DFT results

CrF3 (Fd-3m) by r2SCAN+U → E_f -3.02 eV per atom [measured: CrF3 (R-3c): formation enthalpy -277 kcal/mol (298 K)]
AlCl2F (Immm) by optB86b-vdW → computed band gap Eg 5.24 eV
CoO (Pm-3n) by r2SCAN+U → cell volume per atom 14.6 Å^3/atom [measured: CoO (Fm-3m): volume 9.65 Å³/atom (diffraction)]
PbSnSeS (Pmn2_1) by r2SCAN+rVV10 → density 6.81 g/cm³, atomisation energy per atom 3.65 eV per atom
SbSBr (P3m1) by r2SCAN+D4 → cell volume per atom 28.5 Å^3/atom [measured: SbSBr (Pnma): volume 26.01 Å³/atom (diffraction)]
TiCoGa (Pnma) by PBE → computed band gap Eg 0.00 eV
TlCrS2 (R-3m) by r2SCAN → cell volume per atom 20.8 Å^3/atom [measured: TlCrS2 (R3m): volume 19.80 Å³/atom (diffraction)]
ZrFeRh2 (Fm-3m) by r2SCAN → maximum atomic magnetic moment μ_max 3.40 μ_B, μ_0M_s 0.76 T, absolute DOS spin polarization at EF 65 %, FM stabilisation energy against the most favourable competing order 18 meV per magnetic atom
Cd(OH)Cl·H2O (Cm) by r2SCAN+rVV10 → computed band gap Eg 3.49 eV
NaBiCu2O4 (P4/nmm) by a study of an altermagnet's splitting in HSE06 (with r2SCAN's k-mesh correction) → average altermagnetic spin splitting (HSE06) 0.064 eV
NaRhSnBr6 (R3) by vdW-DF-cx → E_f -0.78 eV per atom
K2CuSb (Cmcm), start: r²SCAN by GW (G₀W₀@r2SCAN) → computed band gap Eg 1.89 eV
MoN2Br2 (C2/m) by r2SCAN → cell volume per atom 22.8 Å^3/atom
Mn3CrO8 (P2/m) by r2SCAN+U → E_f -1.83 eV per atom
MnGeF8 (Imm2) by r2SCAN → maximum atomic magnetic moment μ_max 2.29 μ_B, μ_0M_s 0.00 T, FM stabilisation energy against the most favourable competing order -1 meV per magnetic atom
LaPtAs (P-6m2) by r2SCAN+rVV10 → density 10.16 g/cm³, formation energy with respect to competing phases 8 meV/atom, atomisation energy per atom 5.93 eV per atom, total DOS at the Fermi energy 0.34 per eV per atom
NaLiCrAs (P4/nmm) by r2SCAN → density 3.91 g/cm³, formation energy with respect to competing phases 235 meV/atom, atomisation energy per atom 2.56 eV per atom
HfONH (Pnma) by r2SCAN → density 9.41 g/cm³, atomisation energy per atom 6.11 eV per atom
VO (Amm2) by r2SCAN+U+rVV10 → E_f -2.12 eV per atom [measured: VO (cubic, Fm-3m): formation enthalpy -432 kJ/mol]
Rb2AuBr4 (P2/m) by r2SCAN+rVV10 → E_f -1.21 eV per atom
CeIrAl (Pnma) by r2SCAN → density 10.10 g/cm³, formation energy with respect to competing phases -69 meV/atom, atomisation energy per atom 5.83 eV per atom, total DOS at the Fermi energy 0.97 per eV per atom
Rb2MgCoF6 (P4/mmm) by r2SCAN+U → E_f -3.12 eV per atom
TlNbO3 (Ima2) by PBEsol → cell volume per atom 15.1 Å^3/atom
Sc2TiC3 (P6_3/mmc), nonmagnetic calculation by r2SCAN → E_f -0.70 eV per atom
Tl2BrCl (R-3m), start: r²SCAN by GW (G₀W₀@r2SCAN) → computed band gap Eg 3.91 eV
Na3Cu8Se8 (P-3m1) by r2SCAN+rVV10 → density 5.37 g/cm³, formation energy with respect to competing phases 12 meV/atom, atomisation energy per atom 3.52 eV per atom, total DOS at the Fermi energy 0.75 per eV per atom
Cs6V2Br5F7 (P4/mmm) by r2SCAN+U → density 4.45 g/cm³, formation energy with respect to competing phases 34 meV/atom
PdPtI4 (P2_1) by HSE06 → computed band gap Eg 1.45 eV
ZnAs (Pbca) by r2SCAN → density 6.00 g/cm³, formation energy with respect to competing phases 23 meV/atom, atomisation energy per atom 2.37 eV per atom
CoMnSi2N4 (P2_1), transition: Néel by PBE force theorem → force-theorem Weiss temperature -1096 K, magnon bandwidth W (force theorem) 153 meV, magnon speed vm (force theorem) 51.1 km/s
YFe3Co2 (P6/mmm) by r2SCAN → density 7.17 g/cm³, formation energy with respect to competing phases 72 meV/atom, atomisation energy per atom 4.68 eV per atom, total DOS at the Fermi energy 0.55 per eV per atom
ScNiAs (F-43m) by the RPA on formation and cohesion (on PBEsol's orbitals) (remark: from grey As) → RPA formation energy -1.05 eV per atom